cubic Laves phase Ir<sub>2</sub>Sr, Ag<sub>Ir</sub>, 1/16 substitution / vdW-DF-cx (remark: doubtful: it includes the strain energy of another functional's geometry) / ΔE<sub>sub</sub> -0.1 eV
rutile cobalt(II) fluoride, Vac<sub>Co</sub><sup>0</sup>, 24-atom simulation cell / GGA-PBEsol / average displacement of first-nearest-neighbor atoms away from the defect site 0.171 Å / largest displacement magnitude among host-lattice atoms 0.223 Å
boron nitride (space group No. 187) / MS2 / calculated energy gap 4.7 eV [expt.: optical gap 6.04 eV (deep-UV cryogenic micro-photoluminescence of the exciton)]
Au<sub>3</sub>Pt<sub>3</sub>W<sub>2</sub> (space group No. 99) / r²SCAN / DOS near E<sub>F</sub> (about ±0.4 eV) 1.327 states/eV per atom